## CuMgKS2 in P2/c, sheared by +4.5% between the [001] and [010] axes
hybrid DFT (HSE06) results
computed Eg (direct): 3.664 eV

## ordered Sn0.25Ge0.75S in Pm, +2.4% equibiaxial strain in (001)
r2SCAN+rVV10 results
computed Eg (direct): 1.586 eV
observed: Sn0.25Ge0.75S (Pnma): smallest direct gap 1.43 eV (nanostructure, diffuse reflectance)

## hexagonal LiI
r2SCANh results
computed Eg (direct): 5.635 eV
observed: LiI (P63mc): optical gap 6.12 eV (film, exciton spectrum)

## Al3Ga3TeSe2S3 in P31m
r2SCAN+D3(BJ) results
computed Eg (direct): 2.025 eV